DFT (PBE) gives a sheet of CoPd5Br2 a DOS within ~0.2 eV of EF of 1.135 states/eV per atom, a spin polarization around the Fermi energy of -48.32 % and a highest spin magnetic moment among all atomic sites of 2.293 Bohr magnetons.
optB88-vdW predicts that In4PAs3 in Pc (remark: doubtful: it includes the strain energy of another functional's geometry) has an energy relative to the Pmm2 ordering of 0.057 meV/atom.
rSCAN predicts that NaH (sodium hydride) in Fm-3m has an atomic volume of 13.8 A^3/atom. Experiment gives it a volume of 14.53 Å³/atom (diffraction).
DFT (PBEsol) predicts that DyNiSb (dysprosium nickel antimonide) in F-43m has a net magnetization of 1.65 Bohr magnetons per atom.
DFT-LDA predicts that Br2Cr2IP in Pmm2 (ferromagnetic (010) planes stacked antiferromagnetically) has an atomic volume of 22.5 A^3/atom.
DFT (r2SCAN) gives Ni2InAs (nickel indium arsenide) in Pmn21 a calculated bandgap of 0.00 eV.
rVV10 predicts that CrNbS4 (chromium niobium sulfide) in P-6m2 ((0001) biaxial strain, ε = +1.2%) (remark: doubtful) has a DOS within ~0.2 eV of EF of 0.560 states/eV per atom, an energy difference ΔE with respect to the unstrained lattice of 3.664 meV/atom and a mean in-plane stress σ∥ (positive = tensile) of 2.582 GPa.
MACE-MPA-0 (machine-learned potential) gives HfZr3O8 (hafnium zirconium oxide) in C2/m an atomic volume of 11.3 A^3/atom.
TPSS predicts that Sr2TiSnO6 (strontium titanium tin oxide) in P4mm ((001) biaxial strain, ε = +2.25%) (remark: doubtful) has a hole effective mass (harmonic mean over directions) of 1.099 m_0.
revPBE predicts that CsCl-type LiMg (external pressure of 1.5 GPa) (remark: without LO-TO splitting) has a maximum zone-center phonon frequency (no LO-TO splitting) of 333 1/cm.
DFT (PBE) gives Hf3Zr2TiN6 (hafnium zirconium titanium nitride) in Cm an atomic volume of 11.5 A^3/atom.
WC gives CNNbTa in R3m (sheared by +2.25% between the [1-100] and [0001] axes) a DOS within ~0.2 eV of EF of 0.293 states/eV per atom and an average vF of 7.615 10⁵ m/s.
PET-OMAD-S (machine-learned potential) gives CGeSi2 in P-4m2 ((001) biaxial strain, ε = -1%) an energy difference ΔE with respect to the unstrained lattice of 1.708 meV/atom and a mean in-plane stress σ∥ (positive = tensile) of -1.770 GPa.
DFT (PBEsol) predicts that CdFeSSe in Cm has a mean Fe-site bond distance (CN = 4) of 2.373 Å.
DFT (PBE) predicts that HfZr intermetallic in P-6m2 (external pressure of 1.5 GPa) has an atomic volume of 22.6 A^3/atom.
rVV10 gives Ge2SSe in Pmn21 a lattice parameter a of 3.834 Å, a unit-cell edge length b of 10.99 Å, a lattice parameter c of 4.478 Å, a calculated density of 4.512 g/cc, a mean nearest-neighbour (NN) spacing of 2.540 Å and a minimum distance from S to its nearest neighbors of 2.475 Å.
WC gives B2S2Te in I41md an average electron effective mass of 0.93 m_0.
DFT (PBE) gives GaAlN2 in R3m (+2% biaxial strain in the (0001) plane) an average electron effective mass of 0.20 m_0.
LDA (VWN) gives YbAu2In intermetallic in Fm-3m ((111) biaxial strain, ε = +1.5%) a DOS within ~0.2 eV of EF of 1.176 states/eV per atom and an average vF of 3.346 10⁵ m/s.
DFT (r2SCAN) predicts that BaNaP6 (barium sodium phosphide) in Cm (sheared by +1.12% between the [001] and [010] axes) has a DOS within ~0.2 eV of EF of 0.180 states/eV per atom, an energy difference ΔE with respect to the unstrained lattice of 0.113 meV/atom and a shear stress component of 0.125 GPa.
B3LYP predicts that KBiZr2O6 (potassium bismuth zirconium oxide) in Amm2 has a calculated lowest direct band-gap energy E_dir of 5.575 eV.
DFT (PBEsol) predicts that NaAu2 intermetallic in Fd-3m (external pressure of 2.5 GPa) has an atomic volume of 19.6 A^3/atom. Measurements on NaAu2 (Fd-3m) at ambient pressure find a volume of 20.16 Å³/atom (diffraction).
DFT-LDA predicts that ZnHgTe2 in P3m1 has an arithmetic mean of the Voigt and Reuss shear moduli of 18.63 GPa, an isotropic Young's modulus in the Voigt–Reuss–Hill (VRH) scheme of 49.65 GPa, a second-order elastic constant C11 of 73.59 GPa, a second-order elastic constant C12 of 38.39 GPa, a second-order elastic constant C13 of 31.84 GPa and a second-order elastic constant C33 of 94.41 GPa.
DFT (PBEsol) gives PtAuSnGe7 (platinum gold tin germanide) in P1 a d_max from Ge to its first coordination shell of 3.386 Å.